TaMoSe4 (space group P-6m2) by SevenNet-l3i5 (machine-learned potential) (remark: doubtful: it includes the strain energy of another functional's geometry) => formation energy -0.73 eV per atom
La₂YTaO₇ (space group Cmmm) by r2SCAN meta-GGA => formation energy -3.64 eV per atom
rock-salt SnSb (space group Fm-3m) by PET-MAD-S 1.6 (machine-learned potential) => volume 28.7 Å³ per atom; vs experiment: volume 28.79 Å³/atom (diffraction)
ordered Sn₀.₅Ge₀.₅ (space group I2₁2₁2₁), (001) in-plane biaxial strain of -2.4%, no out-of-plane cell relaxation by GGA-PBEsol => density of states within about 0.2 eV of the Fermi level 0.046 states/eV per atom, energy relative to the unstrained cell 13.74 meV/atom, mean in-plane stress, positive in tension -3.243 GPa